Task: estimate the DFT (PBE) result for Cu (Fm-3m).
Answer: density of states within about 0.4 eV of the Fermi level 0.303 states/eV per atom, Drude plasma energy (mean over directions) 8.926 eV and resistivity times mean free path, ρλ (mean over directions) 6.776 10⁻¹⁶ Ω m²
As measured, it has a plasma energy of 8.76 eV (Drude fit to optical data).

Task: estimate the DFT (LDA) result for a two-dimensional crystal of MoSeTe (two monolayers stacked with a 180° twist, tellurium above selenium) (remark: doubtful).
Answer: ionization energy 5.61 eV

Q: What does hybrid DFT (HSE06) give for a two-dimensional crystal of InS (bilayer, 0° twist, S atop S)?
A: The electron affinity is 4.30 eV.

Task: estimate the DFT (PBE) result for half-Heusler TiPtGe (F$\bar{4}$3m, No. 216).
Answer: lattice constant a 5.987 Å, density 9.766 g/cm³, mean distance to the nearest neighbour 2.593 Å and mean distance from Ge to its 4 nearest neighbours 2.593 Å
In the lab, it shows a = 5.935 Å (powder, diffraction).

Q: What does DFT (LDA) give for a sheet of WSSe (two layers, parallel, S over Se) (remark: doubtful)?
A: The ionization energy is 4.69 eV.

Task: estimate the PBE+D3(BJ) result for a two-dimensional crystal of BiSbSe$_{3}$ (bilayer, 0° twist, Se atop Se).
Answer: binding energy of the two layers 0.227 J/m²

Q: What does PET-MAD-S 1.6+D3(BJ) (machine-learned potential) give for a sheet of MoS2 (two layers, turned 180°, S over Mo)?
A: The binding energy of the two layers is 0.431 J/m².

Task: estimate the DFT (PBE) result for FeCoB2 (Pmn21).
Answer: density of states within about 0.4 eV of the Fermi level 0.672 states/eV per atom, spin polarisation near the Fermi level -48.45 % and largest spin moment on one atom 1.256 μB